pyrochlore yttrium dititanate (Fd-3m) | r2SCAN+U | ΔH_f: -3.68 eV atom⁻¹ [lab value: formation enthalpy -3874 kJ/mol (298 K)]
PbMg2ZrO6 (R-3) | r²SCAN | net magnetization: 0.00 Bohr magnetons per atom
Hf3PtB4 (P-6m2) | r²SCAN | B_0: 223 GPa
Zr3Se (P4_2/n) | a learned potential, on slabs that it relaxed and DFT didn't | weighted surface energy ⟨γ⟩ from the Wulff construction (slabs optimised with an ML potential, not with DFT): 1.75 J/m^2 | surface area share of the dominant form in the equilibrium morphology (slabs relaxed by ML potential, not DFT): 17 % | equilibrium morphology flatness from MLFF-optimised slabs without DFT re-optimisation: 1.01 | equilibrium morphology elongation (slabs optimised with an ML potential, not with DFT): 1 | equilibrium morphology sphericity (slabs optimised by ML potential, not by DFT): 0.98
AgS3 (C2) | r2SCAN+rVV10 | shear modulus G: 10 GPa | Young modulus: 28 GPa
Nb2Co3Ge (P63/mmc), (11-20) surface | r²SCAN | vacuum work function: 4.32 eV
Tb6Pt4Sn3 (I4/mcm), H(i) | r²SCAN (remark: 4f moments left out) | binding energy of a single interstitial H atom: 0.98 eV | ΔV_rel(H_i): -3.5 Å^3 | H-induced change in net cell magnetic moment (one atom added): -0.86 Bohr magnetons
Gd8Si8O27 (P1) | r²SCAN | shear modulus G: 49 GPa | Young modulus: 131 GPa
ordered ZnTe0.8S0.2 (R3m) | HSEsol | theoretical band gap E_g: 1.39 eV
TaB (Cmcm), (131) surface | r²SCAN | E_surf: 3.62 J/m^2
V2O5 (vanadia) (C2/m) | r2SCAN+U+rVV10 | ΔH_f: -2.22 eV atom⁻¹ [lab value: V2O5 (orthorhombic, Pmmn): formation enthalpy -1551 kJ/mol (298 K)]
RhSi (rhodium monosilicide) (Pnma) | r²SCAN | atomic volume: 13.7 A^3/atom [lab value: RhSi (P21/c): volume 13.04 Å³/atom (diffraction)]